DFT results

WC gives orthorhombic WVO4 in Cmmm, No. 65 (uniaxial strain ε = -1.2% along [100]) a volume of 10.4 Å³/atom. GGA-PBEsol gives L10 PtFe in P4/mmm, No. 123 (under 3 GPa) a volume of 13.4 Å³/atom. When PtFe (P4/mmm) at ambient pressure is measured, the volume is 13.80 Å³/atom (diffraction). revPBE gives hexagonal VAl in P-6m2, No. 187 ((0001) biaxial strain, ε = +3%) a volume of 15.5 Å³/atom. optB88-vdW gives rhombohedral Zn4TeSe3 in R3m, No. 160 a volume of 24.7 Å³/atom. PET-OMat-S (machine-learned potential) gives cubic Pb3CdTaP4 in P-43m, No. 215 (under 8 GPa) a volume of 25.6 Å³/atom. GGA-PBE gives rhombohedral Ga7N2As5 in R3m, No. 160 a volume of 20.3 Å³/atom. GGA-PBEsol gives rhombohedral GaP (gallium phosphide) in R-3m, No. 166 ((0001) biaxial strain, ε = +1.5%) a volume of 20.7 Å³/atom. In experiments on unstrained GaP (F-43m), the volume is 20.24 Å³/atom (diffraction). PBE+D3(BJ) gives trigonal Mo4S5SeTe2 in P3m1, No. 156 (under 3 GPa) a volume of 18.1 Å³/atom. GGA-PBEsol gives tetragonal Hf2PtNiGe2 in P-4m2, No. 115 ((001) biaxial strain, ε = +1%) a volume of 17.8 Å³/atom. SevenNet-l3i5 (machine-learned potential) gives tetragonal WTeMo2O12 in I4mm, No. 107 ((001) biaxial strain, ε = +3%) a volume of 15.1 Å³/atom. GGA-PBE gives YGa3N4 in Cmmm a volume of 11.1 Å³/atom. PET-OMAD-S (machine-learned potential) gives hexagonal WS3 (tungsten trisulfide) in P6/mmm, No. 191 (under 2 GPa) a volume of 26.3 Å³/atom. GGA-PBE gives KLiVF6 in F-43m a volume of 14.2 Å³/atom. EAM (force field) gives rhombohedral NiFe in R-3m, No. 166 ((0001) biaxial strain, ε = -0.8%) a volume of 10.5 Å³/atom. As measured, unstrained NiFe (P4/mmm) has a volume of 11.49 Å³/atom (diffraction). GGA-PBE gives rhombohedral MgZnTe2 in R3m, No. 160 a volume of 32.0 Å³/atom. LDA predicts that rhombohedral YSc3GaN5 in R3m, No. 160 has a volume of 11.1 Å³/atom.